BiSeBr in No. 186, nanosheet, 4 monolayers; rev-vdW-DF2 (remark: doubtful); electron affinity: 6.2 eV
epsilon-InSe, Y replacing In (site 1 of 2), 6.25% Y doping; HSE06+D3; computed largest E$_{g}$ near the Fermi energy: 0.915 eV; computed energy gap between occupied and unoccupied states: 0.915 eV [measured: undoped InSe (P-6m2): band gap = 1.31 eV (4 K, near-band-edge photoluminescence peak)]
RuO3 in P6322; MACE-MPA-0 (machine-learned potential); E$_{f}$: -0.9 eV/atom
TiRu$_{3}$Al$_{2}$ in No. 123, neutral Al-on-Ti antisite defect, supercell size: 24 atoms; DFT (PBEsol); average DOS within approximately ±0.4 eV of the Fermi level: 0.679 states/eV per atom
HfTi3Mn2 in P4/mmm, (101) surface, 5.7 Å film; DFT (PBEsol) (remark: doubtful); average nearest-neighbor distance ⟨d$_{NN}$⟩: 2.525 Å; geometric slab thickness excluding atomic radii: 4.498 Å; shortest interatomic distance: 2.383 Å
Tl2PdClBr3 in Amm2, (010) surface, 15.2 Å film; DFT (PBEsol); electron affinity: 4.1 eV
HfCu$_{2}$Al in No. 194, Si replacing Al, 1-in-8 replacement; DFT-LDA; average DOS within approximately ±0.4 eV of the Fermi level: 0.359 states/eV per atom
V$_{3}$Ru$_{4}$Zn in No. 166, (11-20) face, d$_{slab}$ = 10.5 Å; r2SCAN+SOC; vacuum work function: 4.9 eV
BaZrN2 in P4/nmm, (100) surface, 8.3 Å film; HSE06 hybrid DFT; computed minimum direct band gap: 2.299 eV [measured: bulk BaZrN2 (P4/nmm): smallest direct gap = 1.99 eV (298 K, diffuse reflectance)]
VNi2Al in P4/mmm, (110) surface, 3.7 Å film; r2SCAN meta-GGA; spin polarisation of the electronic states near the Fermi level: 15.92 %; largest local magnetic moment (spin contribution): 1.382 μ_B
Ag5Cu in P-3m1; r2SCAN meta-GGA; E$_{f}$: 0.1 eV/atom
AuBa2N in R-3m; WC; computed bandgap: 0.5 eV